DFT results

ZnGeN2 [P-6m2, hexagonal]
functional: DFT (LDA)
average volume per atom: 12.3 A^3/atom
experimental value: ZnGeN2 (Pna21): volume 11.40 Å³/atom (diffraction)